How well do first-principles methods describe Tm2AlSi2 (Immm)?

Volume: experiment: 19.32 Å³/atom (diffraction) | calculated: r²SCAN 19.4 Å³/atom; GGA-PBE 19.65 Å³/atom